Simulation summary

alpha-molybdenum monoboride by DFT (r2SCAN) → volume 10.3 Å³/atom; vs experiment: volume = 10.23 Å³/atom (diffraction)
AgSe (I4/m) by N12 → volume 24.8 Å³/atom
SnCd₂PbTe₄ (Pmmm, no. 47) by DFT (r2SCAN) → volume 30.7 Å³/atom
CS₂ (carbon disulfide) (P4₂/mnm, no. 136), pressurized to 0.5 GPa by r2SCAN+D3(BJ) → volume 25.0 Å³/atom
Sn₃AgAu₄La₂ (P4̄m2, no. 115) by DFT (r2SCAN) → volume 23.9 Å³/atom
Al₄GaN₂P₃ (I4̄m2, no. 119), under uniaxial strain of -0.5% in the [001] direction by TM → volume 15.5 Å³/atom
bcc copper by PET-MAD-S 1.6 (machine-learned potential) → volume 11.5 Å³/atom; vs experiment: Cu (Fm-3m): volume = 11.60 Å³/atom (diffraction)
Ba₂AsH (P4/nmm, no. 129) by DFT (r2SCAN) → volume 28.8 Å³/atom
H₄CdO₂F₂ (C2/m, no. 12) by rev-vdW-DF2 → volume 10.0 Å³/atom
RbAgC2N2 (R-3m) by DFT (r2SCAN) → volume 26.9 Å³/atom
C6H2B2Cl2O4 (P-1), at 1 GPa by HSE06+D3(BJ) → volume 12.1 Å³/atom; vs experiment: C6H2B2Cl2O4 (P-1) at ambient pressure: volume = 13.04 Å³/atom (100 K, diffraction)
CoGe2 (Cmce) by PET-OMat-S (machine-learned potential) → volume 14.7 Å³/atom
Mg2Pb3S3Se2 (Imm2) by MACE-MPA-0 (machine-learned potential) → volume 24.9 Å³/atom
PbGaZn₄Ag₂Ba₂ (C2, no. 5), under uniaxial strain of -0.8% in the [010] direction by DFT (r2SCAN) → volume 23.9 Å³/atom
Cu₃IrSc₄ (I4/mmm, no. 139), I4/mmm-ordered, unlike-pair fraction 50% by DFT-PBEsol → volume 16.5 Å³/atom
ordered SnTe₀.₁₂₅S₀.₈₇₅ (Cm, no. 8) by r2SCAN+rVV10 → volume 25.9 Å³/atom
PbCd2SeTe2 (P3m1) by r2SCAN+SOC → volume 36.5 Å³/atom
Au2GaAsSe4 (I-4) by DFT-PBEsol → volume 25.7 Å³/atom
Sn₅MgTe₆ (C2/m, no. 12) by MACE-MPA-0 (machine-learned potential) → volume 31.9 Å³/atom
NiMg₇O₈ (P4/mmm, no. 123) by rigid-ion Morse (force field) → volume 9.5 Å³/atom
NiFe₇ (I4/mmm, no. 139) by DFT-PBEsol → volume 11.0 Å³/atom
Sn₈CuIn (C222, no. 21) by DFT-PBEsol → volume 25.3 Å³/atom
LiNbO3-type ZnGeO3 (R3c), at 1.5 GPa by hybrid DFT (HSE06) → volume 9.4 Å³/atom
Li₂HfF₆ (lithium hexafluorohafnate) (P3̄1m, no. 162), pressurized to 6 GPa by HISS+SOC → volume 10.2 Å³/atom; vs experiment: Li2HfF6 (P-31m) at ambient pressure: volume = 11.06 Å³/atom (293 K, diffraction)
C₂H₃AgClN (P2₁/m, no. 11) by HSE06+D3 → volume 14.4 Å³/atom
TiTa₂SiC₄ (P3m1, no. 156) by DFT (r2SCAN) → volume 12.9 Å³/atom
SnZn₅Se₄Te₂ (Pmm2, no. 25) by DFT-PBEsol → volume 21.5 Å³/atom
C₆H₁₅Cl₃CuN₂O (Pna2₁, no. 33) by rVV10 → volume 9.6 Å³/atom; vs experiment: volume = 9.76 Å³/atom (93 K, diffraction)
Ga₆AgBa (P4/mmm, no. 123) by PET-OMat-S (machine-learned potential) → volume 22.0 Å³/atom
MgHg2Te3 (Imm2) by DFT (LDA) → volume 32.9 Å³/atom
SnPb2Si13 (P-42m) by SG4 → volume 22.6 Å³/atom
AlScYLaO₆ (R3, no. 146) by DFT (r2SCAN) → volume 12.4 Å³/atom